Simulation summary

Q: What does optB88-vdW give for SbFeO2S in Pmm2?
A: The net magnetization is 0.63 μB per atom.

Q: What does DFT-PBE give for Bi1 Fe2 O6 Ti1 in #146 (under uniaxial strain of -2.25% in the [0001] direction, other dimensions fixed) (remark: not the ground state)?
A: The net magnetization is 0.90 μB per atom.

Task: estimate the DFT (LDA) result for Fe1 Na1 O6 Sn2 in #15 (AFM, alternating (001) planes).
Answer: net magnetization 0.00 μB per atom

Q: What does AM05 give for Fe1 Lu1 Te3 in #221 (remark: doubtful)?
A: The net magnetization is 0.58 μB per atom.

Task: estimate the DFT-PBE result for Fe2 Mn1 Ni8 Pd1 in #99.
Answer: net magnetization 1.20 μB per atom

Task: estimate the LAK result for CoNiIn in P3m1 (+1% biaxial strain in the (0001) plane).
Answer: net magnetization 0.63 μB per atom

Task: estimate the DFT-PBEsol result for an atomically thin sheet of ordered CrI0.5Br2.5 (isotropic in-plane strain of -2%).
Answer: net magnetization 0.75 μB per atom

Task: estimate the DFT-PBE result for Al3 Co1 Pt4 in #156.
Answer: net magnetization 0.16 μB per atom

Q: What does DFT (LDA) give for Co7 Si4 in #187 (AFM, alternating (11-20) planes)?
A: The net magnetization is 0.00 μB per atom.

Task: estimate the WC result for Co1 Si1 in #123.
Answer: net magnetization 0.22 μB per atom

Q: What does DFT (r2SCAN) give for Co1 Ni3 Pt4 in #99?
A: The net magnetization is 0.73 μB per atom.

Task: estimate the revPBE result for calcite-type VBO3 in #167 (under biaxial strain of -1% in the (0001) plane).
Answer: net magnetization 0.40 μB per atom
In the lab, unstrained VBO3 (R-3c) shows a saturation moment per atom of 0.362 μB (single crystal, static magnetisation).

Q: What does DFT (r2SCAN) give for Ge6 Mn3 Nb3 Y1 in #183 (under biaxial strain of -0.8% in the (0001) plane)?
A: The net magnetization is 0.53 μB per atom.

Task: estimate the DFT (r2SCAN) result for an atomically thin sheet of S2 Te2 V1 W1 (isotropic in-plane strain of -1.5%).
Answer: net magnetization 0.13 μB per atom

Q: What does DFT (r2SCAN) give for FeRu in Fd-3m (remark: not the ground state)?
A: The net magnetization is 1.18 μB per atom.

Q: What does DFT (r2SCAN) give for LiCoGaF6 in P321?
A: The net magnetization is 0.33 μB per atom.

Task: estimate the DFT-PBEsol result for Fe13 Pt3 in #123.
Answer: net magnetization 2.26 μB per atom

Q: What does DFT (r2SCAN) give for an atomically thin sheet of Hf2 Se6 V1?
A: The net magnetization is 0.14 μB per atom.

Q: What does DFT-PBE give for MgRuO3 in R-3 (on the lattice of MgFeO3)?
A: The net magnetization is 0.09 μB per atom.

Task: estimate the DFT (r2SCAN) result for Cd1 O3 V1 in #63 (initial space group Cmc21).
Answer: net magnetization 0.20 μB per atom
When Cd1 O3 V1 (Pnma) is measured, the net moment is 0.2 μB/atom (roughly, at 2 K, by SQUID magnetometry, on a polycrystal).

Q: What does AM05 give for Co1 Mn1 Pd2 in #47 (-0.5% strain applied along the [001] axis)?
A: The net magnetization is 1.55 μB per atom.

Q: What does revPBE give for Co3 Fe1 in #221?
A: The net magnetization is 1.89 μB per atom.

Q: What does DFT-PBEsol give for Ba1 Ca1 O4 V1 in #107 (ε_biax = +3% in the (100) plane, all other strains zero)?
A: The net magnetization is 0.11 μB per atom.

Task: estimate the DFT-PBE result for O8 Pt3 Rh1 in #10.
Answer: net magnetization 0.07 μB per atom